Simulation summary

r2SCAN+D3(BJ) gives a sheet of BaSnF4 (space group P4/nmm) (2 layers) a calculated E$_g$^dir of 3.817 eV.

SevenNet-l3i5 (machine-learned potential) gives the (001) surface plane of Ba$_2$IrO$_4$ (barium iridium oxide) (space group I4/mmm, No. 139) (thickness t = 19.6 Å) an E$_{surf}$ of 0.4 J/m2.

DFT (PBEsol) gives the (110) surface plane of AuGaAl intermetallic (space group P4mm, No. 99) (thickness t = 10.8 Å) an E$_{surf}$ of 0.8 J/m2.

SevenNet-0 (machine-learned potential) predicts that Al3N2P (space group P3m1) has a formation energy of -0.9 eV atom⁻¹.

optB88-vdW predicts that a (010)-cut slab of ordered CaSn$_{0.5}$Ge$_{0.5}$ (with a thickness of about 9 Å, orientation given in the ordered crystal's own axes) has a density of states within about 0.2 eV of the Fermi energy of 0.658 states/eV per atom.

CHGNet 0.3.0 (machine-learned potential) predicts that the (11-20) surface plane of ferroelectric LiTaO$_3$ (thickness t = 5.1 Å) has an E$_{surf}$ of 0.8 J/m2.

SevenNet-l3i5 (machine-learned potential) predicts that the (001) surface plane of RuNi$_2$Cu$_2$ intermetallic (space group C2/m, No. 12) (thickness t = 4.1 Å) has an E$_{surf}$ of 1.7 J/m2.

DFT (PBEsol) gives LaZnPt$_4$ intermetallic (space group Cmmm, No. 65) a calculated band-gap energy of 0.0 eV.

DFT (r2SCAN) predicts that the (11-20) surface of InGaNAs (space group P3m1) (7.5 Å film) has an average nearest-neighbor distance ⟨d$_{NN}$⟩ of 2.073 Å, a film thickness measured between the outermost atomic centers of 6.757 Å and a minimum distance between any two atoms of 1.839 Å.

DFT (PBE) predicts that the (100) surface of Pb5Se3Te2 (space group C2/m) (19.4 Å film) has an average nearest-neighbor distance ⟨d$_{NN}$⟩ of 3.019 Å, a film thickness measured between the outermost atomic centers of 18.36 Å and a minimum distance between any two atoms of 2.817 Å.

DFT (r2SCAN) predicts that a sheet of Pb4Te3Se has a VBM depth below vacuum of 4.6 eV.

DFT (PBE) predicts that Si substituting for Al in GaAlNP (space group R3m) (1 in 7) has a unit cell dimension a of 3.490 Å, a lattice constant c of 17.83 Å, a mean dopant–neighbour distance over the 3 closest atoms of 1.921 Å and a relative variation of the volume per atom of 0.098 %.

DFT (PBE) predicts that the (11-20) surface plane of In$_3$P$_2$Sb (space group P3m1, No. 156) (thickness t = 8.7 Å) has an average nearest-neighbor distance ⟨d$_{NN}$⟩ of 2.609 Å, a film thickness measured between the outermost atomic centers of 7.800 Å and a minimum distance between any two atoms of 2.542 Å.

DFT (PBE) gives a Sn$_{Fe}$ center (6-fold site) in BiSbFe$_2$O$_6$ (space group R3, No. 146) (1-in-8 replacement) a unit cell dimension a of 5.669 Å, a lattice constant c of 14.27 Å, a mean dopant–neighbour distance over the 6 closest atoms of 2.103 Å and a relative variation of the volume per atom of 3.181 %.

DFT (PBEsol) gives a (001)-cut slab of TiNiSi$_2$ (titanium nickel silicide) (~10 Å thick, indexed on the ordered crystal's axes, outermost Ti replaced by Zr) an average nearest-neighbor distance ⟨d$_{NN}$⟩ of 2.349 Å, a height difference Δz between the highest and lowest atoms of 8.190 Å and a nearest-neighbor distance between a substituted site and the rest of the film of 2.592 Å.

DFT (PBE) gives the (110) surface plane of ScYN$_2$ (scandium yttrium nitride) (space group P4/mmm, No. 123) (thickness t = 11.7 Å) an electron affinity (EA) of 3.1 eV.

DFT (PBEsol) predicts that AuAg$_4$In$_3$ intermetallic (space group P-6m2, No. 187) has a density of states within about 0.4 eV of the Fermi energy of 0.314 states/eV per atom.

revPBE gives Pt$_5$Pd$_2$NiSi$_8$ (platinum palladium nickel silicide) (space group Pm, No. 6) a density of states within about 0.4 eV of the Fermi energy of 0.282 states/eV per atom.

DFT (PBEsol) predicts that the (010) surface plane of HfSiO$_4$ (space group Cmmm, No. 65) (thickness t = 6.6 Å) has a VBM depth below vacuum of 7.3 eV.

DFT (PBE) gives Ag2CuSn (space group Pmm2) a density of states within about 0.4 eV of the Fermi energy of 0.275 states/eV per atom, a G$_{Hill}$ of 22.34 GPa, an E$_{VRH}$ of 61.67 GPa and a Voigt-Reuss-Hill Poisson ratio ν$_{VRH}$ of 0.380.

DFT (PBE) gives Ga$_4$P$_3$N (space group P-43m, No. 215) a formation energy of -0.3 eV atom⁻¹.

DFT-LDA gives a two-dimensional (2D) nanosheet of 1T-SnSSe (3 layers thick) a calculated band-gap energy of 0.5 eV. In experiments on SnSSe (alloy, P-3m1), the band gap is 1.59 eV (nanostructure, diffuse reflectance).

DFT (PBE) predicts that InSb3Se2Te4 (space group Cm) has a minimum distance between any two atoms of 2.784 Å.

DFT (PBEsol) predicts that InB$_2$P$_2$As (space group I-4m2, No. 119) has a density of states within about 0.4 eV of the Fermi energy of 0.071 states/eV per atom.

PBE+D3(BJ) gives MoSe$_2$ (molybdenum selenide) (space group P6$_3$/mmc, No. 194) (at a (0001) biaxial strain of -3%) a unit cell dimension a of 3.180 Å and a lattice constant c of 12.88 Å. In experiments on unstrained MoSe2 (P63/mmc), a = 3.29 Å.

r2SCAN+rVV10 gives the (110) surface plane of NiMg intermetallic (space group Pm-3m, No. 221) (thickness t = 12.8 Å) a work function of 4.0 eV.

DFT (r2SCAN) gives the (100) surface plane of orthorhombic PdGe (thickness t = 11.4 Å) a density of states within about 0.2 eV of the Fermi energy of 0.381 states/eV per atom.

DFT (PBE) gives Ge$_2$SiN$_4$ (space group P2$_1$/m, No. 11) a unit cell dimension a of 7.938 Å, a b of 3.045 Å and a lattice constant c of 7.970 Å.

DFT (PBE) gives the (110) surface plane of VNiSi (vanadium nickel silicide) (space group F-43m, No. 216) (thickness t = 5.8 Å) (remark: doubtful) a density of states within about 0.2 eV of the Fermi energy of 0.579 states/eV per atom and a spin polarization around the Fermi energy of -5.12 %.

TPSS gives the (001) surface plane of TiO$_2$ (titanium oxide) (space group Pnma, No. 62) (thickness t = 9.0 Å) (remark: doubtful: it includes the strain energy of another functional's geometry) an E$_{surf}$ of 0.7 J/m2. In the lab, TiO2 (rutile, P42/mnm) shows a mean surface energy of 2.2 J/m² (calorimetry).

DFT (PBEsol) predicts that CoNiCu4 (space group R-3m) has a unit cell dimension a of 3.822 Å and a lattice constant c of 18.72 Å.

HSEsol gives the (11-20) surface of In4AlAs2Sb3 (space group R3m) (4.5 Å film) a calculated E$_g$^dir of 2.030 eV.